According to PBEsol, Ag2S (space group Cmcm) (-1.5% biaxial strain in the (001) plane) has a lattice constant a of 4.597 Å, a lattice constant b of 6.817 Å, a lattice constant c of 7.374 Å, a density of 7.123 g/cm³, a mean distance to the nearest neighbour of 2.412 Å and a shortest distance from Ag to its first shell of neighbours of 2.399 Å. Experiment gives unstrained Ag2S (beta) a density of 7.32 g/cm³ (298 K).

At the rev-vdW-DF2 level, h-boron nitride (space group P6_3/mmc, no. 194) (+0.75% uniaxial strain along [0001]) shows a lattice constant a of 2.510 Å, a lattice constant c of 6.597 Å, a density of 2.290 g/cm³, a mean distance to the nearest neighbour of 1.449 Å, a shortest distance from N to its first shell of neighbours of 1.449 Å and a longest distance from N to its first shell of neighbours of 1.449 Å. Experimentally, unstrained BN (hexagonal (B12), P63/mmc) has a = 2.51, c = 6.7 Å. Experimentally, unstrained BN (layered, graphite-like, P63/mmc) has a density of 2.25 g/cm³.

According to PBE, monoclinic barium cadmium antimonide (Ba3Cd2Sb4) (space group C2/m, no. 12) (-1% uniaxial strain along [010]) has a lattice constant a of 18.17 Å, a lattice constant b of 4.883 Å, a lattice constant c of 7.863 Å, a density of 5.771 g/cm³, a mean distance to the nearest neighbour of 3.133 Å and a shortest distance from Ba to its first shell of neighbours of 3.488 Å. In the lab, Ba3Cd2Sb4 (C2/m) shows a = 17.835, b = 4.867, c = 7.684 Å (120 K, X-ray diffraction, on the paper's own axes).

According to r²SCAN, monoclinic ordered Cd0.75Zn0.25Se (space group P2_1, no. 4) (+0.5% uniaxial strain along [001]) has a lattice constant a of 7.359 Å, a lattice constant b of 6.924 Å, a lattice constant c of 8.561 Å, a density of 5.470 g/cm³, a mean distance to the nearest neighbour of 2.555 Å and a shortest distance from Se to its first shell of neighbours of 2.457 Å.

According to PBE, scheelite-type potassium perruthenate has a lattice constant a of 5.742 Å, a lattice constant c of 13.06 Å, a density of 3.150 g/cm³ and a mean distance to the nearest neighbour of 1.926 Å. Experimentally, it has a = 5.611, c = 12.959 Å (280 K, neutron powder diffraction) and a density of 3.32 g/cm³.

At the PBE level, MnCoPtPd (space group Pmm2) shows a lattice constant a of 2.750 Å, a lattice constant b of 3.700 Å, a lattice constant c of 5.485 Å, a density of 12.36 g/cm³, a mean distance to the nearest neighbour of 2.670 Å and a shortest distance from Mn to its first shell of neighbours of 2.691 Å.

At the PBE level, hexagonal calcium silver phosphide (CaAgP) (space group P-62m, no. 189) (+0.5% uniaxial strain along [0001]) shows a lattice constant a of 7.058 Å, a lattice constant c of 4.223 Å, a density of 4.893 g/cm³, a mean distance to the nearest neighbour of 2.766 Å, a shortest distance from P to its first shell of neighbours of 2.685 Å and a longest distance from P to its first shell of neighbours of 3.000 Å. As measured, unstrained CaAgP (P-62m) has a = 7.045, c = 4.174 Å (diffraction).

According to PBEsol, hexagonal ordered Hf0.5Zr0.5N (space group P-6m2, no. 187) (-1.5% uniaxial strain along [1-100]) has a lattice constant a of 3.110 Å, a lattice constant c of 5.428 Å, a density of 10.78 g/cm³, a mean distance to the nearest neighbour of 2.235 Å, a shortest distance from N to its first shell of neighbours of 2.228 Å and a longest distance from N to its first shell of neighbours of 2.278 Å.

According to PBEsol, ilmenite-type lithium metaarsenate (-1.6% biaxial strain in the (0001) plane) has a lattice constant a of 4.769 Å, a lattice constant c of 14.29 Å, a density of 4.597 g/cm³, a mean distance to the nearest neighbour of 1.855 Å, a shortest distance from As to its first shell of neighbours of 1.825 Å and a longest distance from As to its first shell of neighbours of 1.859 Å. Experimentally, unstrained LiAsO3 (C2/c) has a density of 3.66 g/cm³ (single crystal, pycnometry). Experimentally, unstrained LiAsO3 (trigonal, R-3) has a = 4.808, c = 14.21 Å.

At the r²SCAN level, HfWTi2O8 (space group Imm2) (-2.4% uniaxial strain along [010]) shows a lattice constant a of 6.574 Å, a lattice constant b of 6.516 Å, a lattice constant c of 6.197 Å, a density of 7.332 g/cm³, a mean distance to the nearest neighbour of 1.973 Å and a shortest distance from Ti to its first shell of neighbours of 1.962 Å.

According to PBE+D3(BJ), orthorhombic ordered W0.75Mo0.25Se2 (space group Pmm2, no. 25) (-3% uniaxial strain along [010]) has a lattice constant a of 3.288 Å, a lattice constant b of 12.39 Å, a lattice constant c of 5.695 Å, a density of 9.157 g/cm³, a mean distance to the nearest neighbour of 2.530 Å and a shortest distance from W to its first shell of neighbours of 2.526 Å.

According to PBE, Sr2HfSnO6 (space group Fm-3m) (at 6 GPa) has a lattice constant a of 8.153 Å, a density of 6.966 g/cm³, a mean distance to the nearest neighbour of 2.204 Å, a shortest distance from Sn to its first shell of neighbours of 2.033 Å, a longest distance from Sn to its first shell of neighbours of 2.033 Å and a change in volume of -3.569 %.

At the PBE+D3(BJ) level, trigonal hafnium tin sulfide (HfSnS4) (space group P-3m1, no. 164) (-0.8% biaxial strain in the (0001) plane) shows a lattice constant a of 3.602 Å, a lattice constant c of 11.62 Å, a density of 5.407 g/cm³, a mean distance to the nearest neighbour of 2.551 Å, a shortest distance from Hf to its first shell of neighbours of 2.537 Å and a longest distance from Hf to its first shell of neighbours of 2.537 Å.

According to PBE, monoclinic ordered ScAl0.5Ga1.5Sb3 (space group Cm, no. 8) (at 1.5 GPa) has a lattice constant a of 13.00 Å, a lattice constant b of 5.569 Å, a lattice constant c of 8.491 Å, a density of 5.869 g/cm³, a mean distance to the nearest neighbour of 2.778 Å and a mean distance from the Sb site to its 5 nearest neighbours of 2.891 Å.

According to PBEsol, triclinic La3NbO14TaY3 (space group P1, no. 1) has a lattice constant a of 6.500 Å, a lattice constant b of 6.520 Å, a lattice constant c of 7.605 Å, a density of 6.497 g/cm³, a mean distance to the nearest neighbour of 2.098 Å and a shortest distance from O to its first shell of neighbours of 1.962 Å.

At the PBEsol level, trigonal scandium aluminum nitride (Sc2AlN3) (space group P-3m1, no. 164) (+1% uniaxial strain along [1-100]) shows a lattice constant a of 3.099 Å, a lattice constant c of 7.474 Å, a density of 4.272 g/cm³, a mean distance to the nearest neighbour of 2.152 Å, a shortest distance from Sc to its first shell of neighbours of 2.205 Å and a longest distance from Sc to its first shell of neighbours of 2.221 Å.